Calculated properties

1. rhombohedral Ti4MoC5 [R-3m, rhombohedral], +1.5% strain applied along the [0001] axis: GFN1-xTB (tight binding) energy relative to the unstrained cell 1.991 meV/atom, uniaxial stress, positive in tension 4.175 GPa
2. rhombohedral yttrium chromite (YCrO3) [R-3c, rhombohedral]: HSE06 theoretical band gap 4.5 eV
3. monoclinic FeNiCl4 [C2/m, monoclinic]: rev-vdW-DF2 volume 20 Å³/atom
4. monoclinic SnGe2SiO8 [P2/m, monoclinic], +1% (001) biaxial strain: MACE-MPA-0 (machine-learned potential) volume 10 Å³/atom
5. cubic BiSi3 [Im-3m, cubic]: rSCAN theoretical band gap 0.0 eV
6. tetragonal Sr2ZrTiO6 [I4/m, tetragonal], -0.5% strain applied along the [001] axis: PBEsol (remark: without LO-TO splitting) top optical phonon 812 cm-1
7. tetragonal HgInGaTe4 [I-4, tetragonal], +1.5% (001) biaxial strain: r2SCAN lowest optical phonon at the zone centre (negative if imaginary) 38.77 cm⁻¹
8. cubic cadmium(II) fluoride: PBEsol energy of formation -2.2 eV/atom; vs observed: formation enthalpy -700 kJ/mol (298 K, thermochemical tables)
9. tetragonal TaNbRu2 [P4/mmm, tetragonal], -2.4% (001) biaxial strain: PBE (remark: without LO-TO splitting) top optical phonon 196 cm-1
10. rhombohedral Nb2Si3C4Ge [R3m, rhombohedral]: r2SCAN density of states within about 0.2 eV of the Fermi level 0.476 states/eV per atom
11. AlBN2 [P-3m1], at 6 GPa: PBE+D3(BJ) theoretical smallest direct gap 1.380 eV
12. orthorhombic Ni6GeSi5 [Pmm2, orthorhombic], -3.6% (001) biaxial strain: PBEsol lattice constant a 2.913 Å, lattice constant b 3.148 Å, lattice constant c 14.49 Å, density 7.061 g/cm³, mean distance to the nearest neighbour 2.324 Å, shortest distance from Si to its first shell of neighbours 2.309 Å
13. cubic niobium ditelluride (NbTe2) [Pa-3, cubic], using the ReTe2 cell parameters: AM05 density of states within about 0.4 eV of the Fermi level 1.172 states/eV per atom
14. trigonal Mo2NbN3 [P-3m1, trigonal]: PW91 density of states within about 0.2 eV of the Fermi level 0.584 states/eV per atom
15. cubic LiAg2Pb [Fm-3m, cubic], using the LiAg2Sn cell parameters: PET-MAD-S 1.6 (machine-learned potential) (remark: without LO-TO splitting) top optical phonon 263 cm-1
16. NiMn [R-3m]: PET-OMat-S (machine-learned potential) volume 11 Å³/atom; vs observed: NiMn (P4/mmm): volume 11.89 Å³/atom (diffraction)